DFT results

- Ag2CdSnSe4 (Pc): r²SCAN+rVV10 volume 28 Å³ per atom
- monoclinic LaBiO3 (C2/m, no. 12): r²SCAN+U volume 18 Å³ per atom
- monoclinic Cu12Zn6GeSi5Te12S12 (C2, no. 5): r²SCANh volume 22 Å³ per atom
- orthorhombic RbPSeS2 (Immm, no. 71): r²SCAN+rVV10 volume 28 Å³ per atom
- triclinic Sr6LaCuNi4Te4O24 (P-1, no. 2): r²SCAN+U volume 13 Å³ per atom
- ζ-V2O5 (C2/m, no. 12): r²SCAN+U volume 12 Å³ per atom; vs experiment: V2O5 (Pmmn): volume 12.80 Å³/atom (292 K, diffraction)
- orthorhombic Ti21Ge11 (Amm2, no. 38): DFT (r2SCAN) volume 16 Å³ per atom
- Mg9Ir2Te59O130 (P1): DFT (r2SCAN) volume 14 Å³ per atom
- monoclinic Ge2B2O5 (C2/c, no. 15): hybrid DFT (HSE06) volume 18 Å³ per atom
- rhombohedral Ba3LaBC25F5 (R3, no. 146): DFT (r2SCAN) volume 12 Å³ per atom
- trigonal Ti2Au2C (P-3m1, no. 164): DFT (r2SCAN) volume 15 Å³ per atom
- tetragonal Si2BP (I-42d, no. 122): r²SCAN+rVV10 volume 15 Å³ per atom
- ScWN3 (I4/m): DFT (r2SCAN) volume 14 Å³ per atom
- orthorhombic VW2Ni4Pt2 (Immm, no. 71): DFT (r2SCAN) volume 13 Å³ per atom
- alpha-Y2Si2O7 (P-1): PBE0 volume 12 Å³ per atom; vs experiment: volume 11.89 Å³/atom (diffraction)
- LuAlTe3 (Pnnm): HSE06+D3 volume 31 Å³ per atom
- triclinic W18O53 (P-1, no. 2): DFT (r2SCAN) volume 14 Å³ per atom
- monoclinic CaLa5Si12ON21 (Cm, no. 8): hybrid DFT (HSE06) volume 12 Å³ per atom
- triclinic Ag11ScRuO4(PO4)3 (P1, no. 1): DFT (r2SCAN) volume 14 Å³ per atom
- tetragonal V2Si3As (P4/nmm, no. 129): DFT (r2SCAN) volume 13 Å³ per atom
- HfCu6Ga6 (Immm): DFT (r2SCAN) volume 14 Å³ per atom
- triclinic Si39BC39As (P1, no. 1): DFT (r2SCAN) volume 10 Å³ per atom
- NiAu2Tl3In3 (P-62m): DFT-PBEsol volume 22 Å³ per atom
- tetragonal ScTi2N3 (I4/mmm, no. 139): DFT (r2SCAN) volume 10 Å³ per atom
- orthorhombic LiZrNbN3 (Cmcm, no. 63): DFT-PBEsol volume 11 Å³ per atom
- orthorhombic Ac3TaO7 (Cmcm, no. 63): r²SCAN+rVV10 volume 16 Å³ per atom
- rhombohedral Ni2PtCu2Al5 (R-3m, no. 166): DFT (r2SCAN) volume 13 Å³ per atom
- tetragonal KHf2N3 (I4/mmm, no. 139): DFT-PBEsol volume 15 Å³ per atom
- tetragonal La5Sb4Te3 (I4/mmm, no. 139): r²SCAN+rVV10 volume 33 Å³ per atom
- monoclinic WMo2Te6 (Cm, no. 8): r²SCAN+rVV10 volume 26 Å³ per atom
- MnCoNiGe (F-43m): DFT (r2SCAN) volume 12 Å³ per atom
- orthorhombic Li3AlP2 (Cmce, no. 64): DFT (r2SCAN) volume 16 Å³ per atom